{"formula": "CuInAl3GaO8", "sg": "R3m", "case": "-1.5% biaxial strain in the (0001) plane, other dimensions held", "xc": "M06", "calculated minimum direct energy gap [eV]": 2.397}
{"formula": "HgInI", "sg": "F-43m", "xc": "r²SCAN", "calculated minimum direct energy gap [eV]": 2.072}
{"formula": "hafnium trisulphide", "sg": "P21/m", "case": "-4.5% uniaxial strain along [010]", "xc": "LDA", "calculated minimum direct energy gap [eV]": 0.564, "expt.": "HfS3 (monoclinic ZrSe3-type, P21/m): smallest direct gap 2.3 eV (nanostructure, UV-vis-NIR absorption)"}
{"formula": "AsNS2F6", "sg": "C2/m", "xc": "HISS", "calculated minimum direct energy gap [eV]": 3.637}
{"formula": "Ba2CaSb2", "sg": "P-3m1", "case": "on the lattice of Ba2SrSb2", "xc": "HSE12s", "calculated minimum direct energy gap [eV]": 0.810}
{"formula": "Na4Be4AsP3", "sg": "I4mm", "case": "at 9 GPa", "xc": "WC", "calculated minimum direct energy gap [eV]": 1.522}
{"formula": "ordered Na1.5Li0.5Te", "sg": "P-4m2", "xc": "r2SCAN0", "calculated minimum direct energy gap [eV]": 4.039}
{"formula": "CdAt2", "sg": "R-3m", "case": "at 0.5 GPa", "xc": "r2SCAN+SOC", "calculated minimum direct energy gap [eV]": 1.260}
{"formula": "dicalcium stannate", "sg": "I4/mmm", "xc": "LAK", "calculated minimum direct energy gap [eV]": 4.153, "expt.": "Ca2SnO4 (Pbam): band gap 5.05 eV"}
{"formula": "Cd2ZnS2Te", "sg": "I-4m2", "xc": "r²SCAN", "calculated minimum direct energy gap [eV]": 1.096}
{"formula": "ordered ZrS0.75Se0.25Te", "sg": "P3m1", "case": "on the lattice of Sn4S3SeTe4", "xc": "r2SCAN+rVV10", "remark": "doubtful: the gap is so narrow that the bands may be crossed or inverted", "calculated minimum direct energy gap [eV]": 0.548}
{"formula": "MgPb2Sn2S5", "sg": "Imm2", "case": "on the lattice of MgPb2Sn2Se5", "xc": "r²SCAN", "remark": "doubtful: the cells may differ in a second way, such as a distortion that only some of them made, so their differences needn't come from the stated change", "calculated minimum direct energy gap [eV]": 1.013}